{"compound": "HfO6SnZn2", "space_group": "R3", "system": "+2% biaxial (0001) strain at constant perpendicular cell length", "method": "MACE-MPA-0 (machine-learned potential)", "energy relative to the unstrained cell [meV/atom]": 11.58, "mean in-plane stress, positive in tension [GPa]": 7.819}
{"compound": "As3LaO8", "space_group": "Cm", "method": "LDA", "remark": "doubtful", "hole mass (harmonic mean over directions) [m_e]": 3.558}
{"compound": "NiW6Zn", "space_group": "Pm-3", "system": "at the lattice parameters of Ta6NiZn", "method": "GGA-PBE", "density of states within about 0.2 eV of the Fermi level [states/eV per atom]": 0.924}
{"compound": "MgFeSn2H6", "space_group": "Amm2", "method": "MACE-MPA-0 (machine-learned potential)", "remark": "without LO-TO splitting", "highest zone-center phonon [cm-1]": 2698}
{"compound": "HfN3TiV", "space_group": "I4mm", "system": "-0.5% isotropic strain within the (001) plane", "method": "GGA-PBEsol", "density of states within about 0.2 eV of the Fermi level [states/eV per atom]": 0.497, "energy relative to the unstrained cell [meV/atom]": 1.182, "mean in-plane stress, positive in tension [GPa]": -3.744}
{"compound": "Al2PSb", "space_group": "P4/mmm", "method": "r²SCAN", "density of states within about 0.2 eV of the Fermi level [states/eV per atom]": 0.477, "mean Fermi velocity [10⁵ m/s]": 5.899}
{"compound": "Li2Na2OSe", "space_group": "R3m", "method": "MACE-MPA-0 (machine-learned potential)", "volume [Å³/atom]": 17.4}
{"compound": "ReS2Te2V", "space_group": "P-6m2", "method": "r2SCAN+rVV10", "density of states within about 0.2 eV of the Fermi level [states/eV per atom]": 0.545}
{"compound": "Be12Co", "space_group": "I4/mmm", "method": "GGA-PBE", "bulk modulus [GPa]": 129}
{"compound": "GeN8Si5", "space_group": "Pm", "method": "GGA-PBE", "shortest distance from Ge to its first shell of neighbours [Å]": 1.811, "longest distance from Ge to its first shell of neighbours [Å]": 1.846}
{"compound": "InGa3Sb3As", "space_group": "Amm2", "method": "r2SCAN+D3(BJ)-ATM", "volume [Å³/atom]": 28.6}
{"compound": "Li6CSe", "space_group": "P-6m2", "system": "at 12 GPa", "method": "GGA-PBEsol", "lattice constant a [Å]": 3.789, "lattice constant c [Å]": 6.770, "density [g/cm³]": 2.617, "mean distance to the nearest neighbour [Å]": 2.052}
{"compound": "C2SiTi", "space_group": "P3m1", "system": "+0.5% [0001] uniaxial strain", "method": "GGA-PBEsol", "lattice constant a [Å]": 3.236, "lattice constant c [Å]": 5.082, "density [g/cm³]": 3.601, "mean distance to the nearest neighbour [Å]": 1.915, "shortest distance from C to its first shell of neighbours [Å]": 1.882, "longest distance from C to its first shell of neighbours [Å]": 2.110}
{"compound": "C4NbSi2Ti", "space_group": "P3m1", "method": "GGA-PBEsol", "lattice constant a [Å]": 3.179, "lattice constant c [Å]": 10.84, "density [g/cm³]": 4.289, "mean distance to the nearest neighbour [Å]": 1.938, "shortest distance from Nb to its first shell of neighbours [Å]": 2.043, "longest distance from Nb to its first shell of neighbours [Å]": 2.131}
{"compound": "BiNbO6Pb2", "space_group": "Pmm2", "system": "at 6 gigapascals", "method": "rev-vdW-DF2", "electron effective mass [m_e]": 0.46}
{"compound": "CoCr3O8Zn2", "space_group": "C2/m", "method": "PBE+U", "magnetic moment [μB/atom]": 0.21}
{"compound": "TiVCN", "space_group": "P4/mmm", "system": "on the lattice of TiNbCN", "method": "PET-MAD-S 1.6 (machine-learned potential)", "lowest optical phonon at the zone centre (negative if imaginary) [cm⁻¹]": 127.7}
{"compound": "P (elemental phosphorus)", "space_group": "Cmce", "experiment": "volume = 19.03 Å³/atom (293 K, diffraction)", "method": "LDA", "volume [Å³/atom]": 17.5}
{"compound": "S4SiSn", "space_group": "Fmm2", "method": "GGA-PBE", "formation energy [eV/atom]": -0.41}
{"compound": "ilmenite sodium metaantimonate", "space_group": "R-3", "system": "-1% isotropic strain within the (0001) plane", "experiment": "unstrained NaSbO3 (R-3): volume = 12.92 Å³/atom (diffraction)", "method": "r²SCAN", "volume [Å³/atom]": 12.7}
{"compound": "L12 Ni3Fe", "space_group": "Pm-3m", "method": "PW91", "remark": "doubtful", "mean Fermi velocity [10⁵ m/s]": 3.274}
{"compound": "Al8P3As5", "space_group": "Cm", "system": "Cm order with 33% unlike pairs", "method": "GGA-PBE", "energy relative to the Cm order with 46% unlike pairs [meV/atom]": -0.026}
{"compound": "alpha-NiS", "space_group": "P63/mmc", "system": "+2% biaxial strain in the (0001) plane, other dimensions held", "method": "MACE-MPA-0 (machine-learned potential)", "energy relative to the unstrained cell [meV/atom]": 9.059, "mean in-plane stress, positive in tension [GPa]": 5.152}
{"compound": "Bi2OS2", "space_group": "P4/nmm", "method": "PBE+D3(BJ)", "shear modulus (Hill average) [GPa]": 31.82, "Young's modulus (Hill average) [GPa]": 82.86, "elastic constant C11 [GPa]": 139.9, "elastic constant C12 [GPa]": 76.22, "elastic constant C13 [GPa]": 37.52}